* VRh in P2/m: r2SCAN meta-GGA cell volume per atom 13.4 Å³ per atom [expt.: VRh (P4/mmm): volume 13.58 Å³/atom (diffraction)]